Ga₅In₃Se₇Te (space group No. 156), Al(Ga) center (site 3 of 5), sublattice concentration 1/15
functional: r²SCAN+D3(BJ)
substitution energy: -0.34 eV

CuPS₃ (space group No. 136), Pt(Cu) center, 12.5% Pt doping
functional: HSE03
remark: doubtful: the run may have ended in a false, metastable or unconverged electronic or spin state
theoretical widest gap near the Fermi level: 1.230 eV
theoretical gap between filled and empty levels: 0.000 eV
expt.: undoped CuPS3 (P42/mnm): band gap = 2.2 eV (298 K, UV-vis diffuse reflectance)

InPoRb(001) slab (space group No. 63), film thickness 13.8 Å
functional: HSE06
theoretical band gap: 0.66 eV

Mg2TaN3 (space group C2/m), (010) surface, 9.2 Å film
functional: LDA
ionization potential: 4.65 eV